With PBE, we obtain for the (100) surface plane of MoMn intermetallic (No. 65) (7.8 Å slab) a workfunction of 3.8 eV. Calculations on the (010) surface of WMoC2S2 (Cm) (3.7 Å film) with PBE yield a workfunction of 5.2 eV. With PBEsol, we obtain for the (110) surface plane of bcc iron (13.8 Å slab) a workfunction of 5.0 eV. In the lab, it shows a work function of 5.12 eV ((110) face). With r2SCAN, we obtain for the (11-20) surface plane of hafnium zirconium niobium nitride (HfZrNbN3) (No. 156) (9.6 Å slab) a workfunction of 3.1 eV. With r2SCAN, we obtain for the (001) surface of Ni3In2Sb2 (C2/m) (14.9 Å film) a workfunction of 3.9 eV. Calculations on the (10-10) surface of WTiC2 (R-3m) (3.5 Å film) with PBEsol yield a workfunction of 3.9 eV. With r2SCAN, we obtain for a Bi dopant on a vanadium site (Bi_V) in a sheet of vanadium disulfide (1 out of 12) a workfunction of 5.7 eV. Calculations on a sheet of C (R-3m) (3 layers) with rVV10 yield a workfunction of 4.3 eV. In the lab, C (P63/mmc) shows a work function of 4.8 eV (film, 7 layers, Kelvin probe force microscopy in ultra-high vacuum). With LDA, we obtain for the (001) surface plane of cobalt arsenide (No. 62) (8.8 Å slab) a workfunction of 5.0 eV. With PBEsol, we obtain for a (100) thin film of MgZn intermetallic (~8 Å thick ({11-20} of the parent hexagonal lattice), outermost Mg replaced by In) a workfunction of 4.1 eV. Calculations on the (110) surface plane of PtNiZn2 intermetallic (No. 47) (6.4 Å slab) with r2SCAN yield a workfunction of 5.0 eV. Calculations on the (010) surface plane of NbTaAsP (No. 44) (10.2 Å slab) with LDA yield a workfunction of 4.9 eV. Calculations on the (100) surface plane of MoW2Ge2Si4 (No. 42) (6.9 Å slab) with r²SCAN+SOC yield a workfunction of 4.3 eV. Calculations on the (001) surface of Ti6GaAl5 (C2/m) (17.8 Å film) with PW91 yield a workfunction of 3.8 eV. Calculations on the (100) surface plane of PdZnAl4 intermetallic (No. 97) (12.4 Å slab) with LDA yield a workfunction of 4.5 eV. With RPBE, we obtain for a (10-10) thin film of titanium(II) sulfide (~8 Å thick) a workfunction of 3.7 eV. With PBEsol, we obtain for the (110) surface plane of VGeSi (No. 22) (8.2 Å slab) a workfunction of 4.4 eV. With LDA, we obtain for the (101) surface of Fe2B (I4/mcm) (4.8 Å film) a workfunction of 4.3 eV. In the lab, Fe2B (I4/mcm) shows a work function of 3.3 eV. With PBE, we obtain for the (001) surface plane of Sb3N5 (No. 63) (5.2 Å slab) a workfunction of 5.2 eV. Calculations on the (0001) surface plane of 2H-elemental silver (4.8 Å slab) with PBE yield a workfunction of 4.4 eV. As measured, Ag (phase not stated) has a work function of 4.26 eV (relatively uncertain, photoemission). Calculations on the (10-11) surface plane of tantalum niobium carbide (Ta2NbC3) (No. 189) (5.0 Å slab) with PBEsol yield a workfunction of 4.8 eV. Calculations on a nanosheet of 2H-niobium disulphide (No. 194) (thickness 1 layer) with LDA yield a workfunction of 6.3 eV. Calculations on the (11-20) surface plane of hexagonal nickel monosulfide (8.5 Å slab) with r2SCAN yield a workfunction of 5.1 eV. Calculations on the (11-20) surface plane of NbTiCN (No. 160) (9.3 Å slab) with PBE yield a workfunction of 3.6 eV. With revPBE, we obtain for a nanosheet of Y4C4IBr3 (remark: doubtful) a workfunction of 4.4 eV. Calculations on the (001) surface plane of MgCuAl2 intermetallic (No. 63) (3.5 Å slab) with r2SCAN yield a workfunction of 4.2 eV. With PBE, we obtain for the (100) surface plane of Cr2PAs (No. 31) (4.7 Å slab) (remark: doubtful) a workfunction of 4.6 eV. Calculations on a nanosheet of cupric bromide (No. 12) (thickness 1 layer) with PBE+D3(BJ) yield a workfunction of 6.0 eV. Calculations on the (10-10) surface plane of hafnium titanium nitride (HfTi2N3) (No. 164) (7.9 Å slab) with PBEsol yield a workfunction of 4.1 eV. Calculations on the (110) surface of AlRhCo2 (Pmmm) (6.3 Å film) with PBEsol yield a workfunction of 4.9 eV. With PBE, we obtain for the (10-10) surface plane of hafnium tungsten nitride (HfW5N6) (No. 162) (13.0 Å slab) a workfunction of 4.2 eV. Calculations on the (100) surface plane of tricobalt boride (No. 62) (7.6 Å slab) with optB86b-vdW yield a workfunction of 4.9 eV.